Within r2SCAN meta-GGA, AgSe2Y (C2/m) (+0.5% biaxial strain in the (010) plane) is found to have an average volume per atom of 26 Å^3/atom.
InNaSi (P4/nmm) was studied in WC, where its average volume per atom equals 25 Å^3/atom.
AlAs2Ga2P (I-4m2) was studied in r2SCAN0, where its average volume per atom equals 22 Å^3/atom.
CsCu4RbS8V2 (Pm) was studied in LC-ωPBE, where its average volume per atom equals 24 Å^3/atom.
MoNb3Ni3Ru3W2 (P-1) was studied in DFT (PBEsol), where its average volume per atom equals 14 Å^3/atom.
Cu2Sc3Zn (P4/mmm) (+1% uniaxial strain along [110]) was studied in DFT-LDA, where its average volume per atom equals 16 Å^3/atom.
Within PET-OMat-S (machine-learned potential), CdRhF6 (R-3) is found to have an average volume per atom of 15 Å^3/atom.
Within DFT-LDA, Ag2Br4Zn (I-4) is found to have an average volume per atom of 27 Å^3/atom.
Within r2SCAN meta-GGA, Al2Fe3Ge (P-3m1) (remark: doubtful) is found to have an average volume per atom of 12 Å^3/atom.
When unstrained CuInTe2 (I-42d) is measured, the volume is 29.33 Å³/atom (diffraction). chalcopyrite CuInTe2 (-3% uniaxial strain along [100]) was studied in WC, where its average volume per atom equals 30 Å^3/atom.
CoIrO6Y (P312) was studied in HSE06 hybrid DFT (remark: not the ground state), where its average volume per atom equals 12 Å^3/atom.
Within optB88-vdW, Al3Ga2InP6 (P3m1) is found to have an average volume per atom of 22 Å^3/atom.
Within DFT (PBEsol), CdCo2P2 (I4/mmm) (+1.5% biaxial strain in the (100) plane) is found to have an average volume per atom of 13 Å^3/atom.
InNb4Pd (P2/m) was studied in PET-OMat-S (machine-learned potential), where its average volume per atom equals 18 Å^3/atom.
Within DFT (PBEsol), GeHfO7SiSn (P1) is found to have an average volume per atom of 13 Å^3/atom.
Within PET-OMat-S (machine-learned potential), AlInPSb (Pmm2) is found to have an average volume per atom of 28 Å^3/atom.
Within MACE-MPA-0 (machine-learned potential), Al2MnNb (Imm2) is found to have an average volume per atom of 14 Å^3/atom.
Within MACE-MPA-0 (machine-learned potential), Ir4Ru (I4/m) is found to have an average volume per atom of 14 Å^3/atom.
When Ag (Fm-3m) is measured, the volume is 17.06 Å³/atom (diffraction). Ag (R-3m) was studied in r2SCAN meta-GGA, where its average volume per atom equals 17 Å^3/atom.
Within r2SCAN+SOC, Bi2Sn2Te5 (Cm) is found to have an average volume per atom of 35 Å^3/atom.
La6MoO12 (R-3) was studied in r2SCAN meta-GGA, where its average volume per atom equals 16 Å^3/atom.
ScInN2 (P3m1) (-1.5% uniaxial strain along [1-100]) was studied in r2SCAN meta-GGA, where its average volume per atom equals 15 Å^3/atom.
BeMg3S2Te2 (R3m) was studied in PET-OMat-S (machine-learned potential), where its average volume per atom equals 26 Å^3/atom.
Mg3S4Sc (Cmmm) was studied in vdW-DF-C09, where its average volume per atom equals 18 Å^3/atom.
Within DFT (PBEsol), CdMg4S6Zn (C2/m) (at 20 GPa) is found to have an average volume per atom of 15 Å^3/atom.
When unstrained Al5C3N (P63mc) is measured, the volume is 11.22 Å³/atom (diffraction). Within DFT-LDA, Al5C3N (P63mc) (+0.5% uniaxial strain along [11-20]) is found to have an average volume per atom of 11 Å^3/atom.
When unstrained IrTi (P4/mmm) is measured, the volume is 14.74 Å³/atom (diffraction). Within HSE06 hybrid DFT, IrTi (Cmmm) (+1.5% biaxial strain in the (001) plane) is found to have an average volume per atom of 15 Å^3/atom.
Cd2S2Te3Zn3 (R3m) (at 1 GPa) was studied in MACE-MPA-0 (machine-learned potential), where its average volume per atom equals 28 Å^3/atom.
Within DFT-LDA, Ca4Pd (Pm-3m) is found to have an average volume per atom of 34 Å^3/atom.
As2In4PSb (I-4) (+1% biaxial strain in the (001) plane) was studied in HSE06 hybrid DFT, where its average volume per atom equals 29 Å^3/atom.
Within DFT (PBEsol), BaGaGe (P-6m2) is found to have an average volume per atom of 27 Å^3/atom.
As measured, unstrained IrO2 (P42/mnm) has a volume of 10.68 Å³/atom (diffraction). rutile IrO2 (-1% uniaxial strain along [110]) was studied in mBEEF, where its average volume per atom equals 10 Å^3/atom.